DFT results

ordered Sn$_{0.5625}$Si$_{0.4375}$ (P3m1, #156) (-1.5% (0001) biaxial strain) was studied in PBEsol, where its calculated band gap equals 0.0 eV.

Within HSE06, 2H-MoTe$_{2}$ (+0.75% (11-20) biaxial strain) is found to have a calculated band gap of 1.2 eV. Experimentally, unstrained MoTe2 (2H, P63/mmc) has a band gap of 1.0 eV (bulk, indirect).

SrLaRu2Si2 (P4mm) was studied in PBEsol, where its calculated band gap equals 0.0 eV.

Within HSE06, Hf$_{4}$Ru$_{3}$Zn intermetallic (P4/mmm, #123) (external pressure of 8 GPa) is found to have a calculated band gap of 0.0 eV.

Within mBJ, MgHgZn2Te4 (Amm2) (+2% biaxial strain in the (010) plane) is found to have a calculated band gap of 1.2 eV.

Within RS-DDH, ordered Sc$_{2}$Si$_{0.5}$Ge$_{0.5}$O$_{5}$ (I-4m2, #119) (under +4.5% shear between [110] and [001]) is found to have a calculated band gap of 5.4 eV.

ordered Mg$_{0.2}$Cd$_{0.4}$Hg$_{0.4}$S (R3m, #160) (external pressure of 6 GPa) was studied in revTPSS, where its calculated band gap equals 0.7 eV.

cesium gold oxide (CsAuO) (I4/mmm, #139) was studied in AM05, where its calculated band gap equals 1.3 eV.

Within evGW0@PBEsol, BrI$_{3}$Na$_{2}$Sn (I4mm, #107) is found to have a calculated band gap of 1.8 eV.

Within HSE06, barium zinc fluoride (Ba$_{2}$ZnF$_{6}$) (I4/mmm, #139) (under biaxial strain of -3% in the (110) plane, other dimensions fixed) is found to have a calculated band gap of 7.4 eV.

Ba$_{4}$ISbTe$_{2}$ (I4/mmm, #139) was studied in DD-PBE0, where its calculated band gap equals 1.3 eV.

Within HSEsol, YLuZr$_{6}$Cu$_{4}$ intermetallic (I4mm, #107) is found to have a calculated band gap of 0.0 eV.

Ca$_{2}$ClN (R-3m, #166) was studied in TPSS, where its calculated band gap equals 2.4 eV.

HgS$_{2}$Sn$_{4}$Te$_{3}$ (I4/mmm, #139) was studied in HSE06, where its calculated band gap equals 0.0 eV.

strontium gold fluoride (SrAu$_{2}$F$_{12}$) (P-4m2, #115) was studied in rSCAN, where its calculated band gap equals 2.3 eV.

Within HSE06+D3(BJ), oxammite (C$_{2}$H$_{10}$N$_{2}$O$_{5}$) (external pressure of 8 GPa) is found to have a calculated band gap of 4.9 eV.

CsCl-type CsBr (Pm-3m) (-2.4% biaxial strain in the (110) plane, other dimensions held) was studied in evGW0@r²SCAN, where its calculated band gap equals 7.4 eV. Experiment gives unstrained CsBr (Pm-3m) a band gap of 7.3 eV.

Within r²SCAN, mercury lead sulfide (HgPb$_{4}$S$_{5}$) (R-3m, #166) is found to have a calculated band gap of 0.8 eV.

silver zinc vanadium oxide (AgZnVO$_{4}$) (I-4, #82) was studied in r²SCAN50, where its calculated band gap equals 7.3 eV.

Within HSE06, tantalum molybdenum nitride (TaMoN) (P4/nmm, #129) (external pressure of 6 GPa) is found to have a calculated band gap of 0.0 eV.

Within HSE06, Mo$_{3}$Ru$_{3}$AgAl intermetallic (Pmm2, #25) is found to have a calculated band gap of 0.0 eV.

Br$_{5}$Ca$_{4}$Sb (C2/m, #12) was studied in r²SCAN, where its calculated band gap equals 1.7 eV.

ordered MgTiIrIn$_{0.5}$Al$_{0.5}$ (P-4m2, #115) (+1% (001) biaxial strain) was studied in LAK, where its calculated band gap equals 1.0 eV.

As$_{2}$In$_{3}$P (Cm, #8) was studied in HSE06, where its calculated band gap equals 0.6 eV. As measured, As2In3P (alloy, F-43m) has a band gap of 0.7 eV (0 K, transmission edge and photoluminescence).